Simulation summary

HSE06 predicts that γ-Si3N4 [Fd-3m] (-1.6% uniaxial strain along [110]) has a calculated band gap of 4.62 eV. Measurements on unstrained Si3N4 (c (cubic), Fd-3m) find a band gap of 4.8 eV. rVV10 gives C22H18O2 [P-1] (at 0.5 GPa) a volume of 8.7 Å³/atom. When C22H18O2 (P-1) at ambient pressure is measured, the volume is 9.35 Å³/atom (100 K, diffraction).